Computed values

At the HSE06 level, CaLaGa3O7 in Cmm2 shows a calculated energy band gap of 5.0 eV.
At the HSE06 level, AgHg2AlSe4 in I-4 shows a calculated energy band gap of 0.9 eV.
According to r2SCAN, AgZn3GaS5 in P1 has a calculated energy band gap of 2.2 eV.
According to HSE06, Ca3AlAs3 in Pnma has a calculated energy band gap of 1.3 eV.
According to evGW0, Zn2SiSe4 in I-42m has a calculated energy band gap of 3.7 eV.
At the r2SCAN+rVV10 level, BaPd3Cu2 in P6/mmm shows a calculated energy band gap of 0.0 eV.
At the G0W0 with spin-orbit coupling level, double perovskite Ca3WO6 shows a calculated energy band gap of 5.2 eV. Experiment gives it a band gap of 3.6 eV (powder, diffuse reflectance).
According to HSE06, LiGdCuTe4 in P4/nmm has a calculated energy band gap of 0.0 eV.
At the r2SCAN level, Ca3Co(CN)3 in P6_3/m shows a calculated energy band gap of 1.2 eV.
According to B3LYP, Mg26PdSe27 in Fm-3m has a calculated energy band gap of 1.4 eV.
At the HSE06 level, SmAgO2 in R-3m (remark: 4f levels left out) shows a calculated energy band gap of 3.9 eV.
According to HSE06, Cu2CdGeSe3S in Cm has a calculated energy band gap of 1.1 eV.
At the HSEsol level, Cs4Sc3GaP8S28 in C2 shows a calculated energy band gap of 3.2 eV.
At the r2SCAN level, Ti5Re24 in I-43m shows a calculated energy band gap of 0.0 eV. In the lab, Ti5Re24 (I-43m) shows a band gap of 0 eV (a metal, no gap).
At the HSE06 level, ZnMoN2 in P63mc shows a calculated energy band gap of 0.6 eV.
At the HSE06 level, In8Te3Se16S in I4/m shows a calculated energy band gap of 1.9 eV.
According to HSE06, Ba2MnTeO6 in Fm-3m has a calculated energy band gap of 2.5 eV.
According to HSE06, pyrochlore La2Hf2O7 has a calculated energy band gap of 6.0 eV. Measurements on La2Hf2O7 (pyrochlore, Fd-3m) find an optical gap of 5.55 eV (film, indirect, annealed at 950 C, transmittance Tauc plot).
At the HSE06 level, Mg2Al2S5 in P-3m1 shows a calculated energy band gap of 2.9 eV.
At the HSE06 level, CdAsP in C2 shows a calculated energy band gap of 1.2 eV.
According to DD-RSH-CAM with spin-orbit coupling, MgZn2S3 in Cmc2_1 has a calculated energy band gap of 4.6 eV.
According to G0W0 with spin-orbit coupling, CdTe in P6_222 has a calculated energy band gap of 0.9 eV. Measurements on CdTe (phase not stated) find a band gap of 1.44 eV (298 K, one of two polymorphs).
According to r2SCAN, Ca7MgZr12O32 in Cm has a calculated energy band gap of 4.3 eV.
According to HSE06, ordered AgCd0.5Zn1.5GaS4 in P1 has a calculated energy band gap of 2.7 eV.
According to HSE06, Ti3SnO8 in P-421m has a calculated energy band gap of 3.6 eV.
At the G0W0 with spin-orbit coupling level, Zn3BeO4 in I-42m shows a calculated energy band gap of 4.0 eV.
According to r2SCAN, ScReSi in Pnma has a calculated energy band gap of 0.0 eV.
According to HSE06, NiPt7N16 in R-3 has a calculated energy band gap of 1.1 eV.
According to PBEsol, NiAuBi3 in P2_1/m has a calculated energy band gap of 0.0 eV.
At the HSE06 level, La3BeScS7 in P6_3 shows a calculated energy band gap of 2.0 eV.
At the HSE06 level, NH4PbI3 in Pnma shows a calculated energy band gap of 3.1 eV.
At the HSE06 level, RbLaF4 in Pnma shows a calculated energy band gap of 9.1 eV.